Simulation summary

TiAc2N3H (Immm, No. 71); HSE06 hybrid DFT; calculated least direct gap: 0.86 eV; calculated band gap with spin-orbit coupling: 0.85 eV; calculated least direct gap with spin-orbit coupling: 0.85 eV
C11H7Cl3N2O (P-1); r2SCAN+rVV10; calculated least direct gap: 3.67 eV
K7SrLu2B15O30 (R32); HSE06 hybrid DFT; calculated least direct gap: 6.22 eV; calculated band gap with spin-orbit coupling: 6.18 eV; calculated least direct gap with spin-orbit coupling: 6.18 eV
C8H12BrNO3 (P1); HSE06 hybrid DFT; calculated least direct gap: 4.55 eV; calculated band gap with spin-orbit coupling: 4.54 eV
IrK2CsO2 (Pnnm, No. 58); HSE06 hybrid DFT; calculated least direct gap: 2.58 eV
VGa3O7 (R3m, No. 160); GW (G₀W₀@r2SCAN); calculated least direct gap: 5.82 eV; quasiparticle weight at valence top: 0.76; quasiparticle weight at conduction bottom: 0.74; calculated band gap with spin-orbit coupling: 5.82 eV; calculated least direct gap with spin-orbit coupling: 5.82 eV
SnBaGe (P3m1, No. 156); HSE06 hybrid DFT; calculated least direct gap: 0.13 eV; calculated band gap with spin-orbit coupling: 0.00 eV
GdAsTe (Pnma, No. 62); HSE06 hybrid DFT; calculated least direct gap: 0.56 eV; calculated band gap with spin-orbit coupling: 0.48 eV
MgCo4P8O28 (P1, No. 1); HSE06 hybrid DFT; calculated least direct gap: 0.58 eV
Ba3GeO (I4/mcm, No. 140); HSE06 hybrid DFT; calculated least direct gap: 0.32 eV; calculated band gap with spin-orbit coupling: 0.28 eV; calculated least direct gap with spin-orbit coupling: 0.28 eV [lab value: Ba3GeO (Pnma): optical gap 0.58 eV (at an unstated temperature, by diffuse reflectance, on a polycrystal)]
Cs2RbFeC6N6 (P2_1/c, No. 14); HSE06 hybrid DFT; calculated least direct gap: 3.15 eV
zirconium disulfide (R-3m, No. 166); HSE06 hybrid DFT; calculated least direct gap: 2.43 eV; calculated band gap with spin-orbit coupling: 1.63 eV [lab value: ZrS2 (phase not stated): band gap 1.68 eV (single crystal, 298 K, indirect, E perpendicular to c, optical transmission)]
In2SiS3 (P-1, No. 2); HSE06 hybrid DFT; calculated least direct gap: 1.11 eV; calculated band gap with spin-orbit coupling: 1.02 eV
NO2F (P21/c); r2SCAN+rVV10; calculated least direct gap: 4.88 eV
C20H18N4O4 (P-1, No. 2); r2SCAN+rVV10; calculated least direct gap: 2.93 eV
PuBi2Tl3Se6 (C2/m, No. 12); HSE06 hybrid DFT; calculated least direct gap: 1.64 eV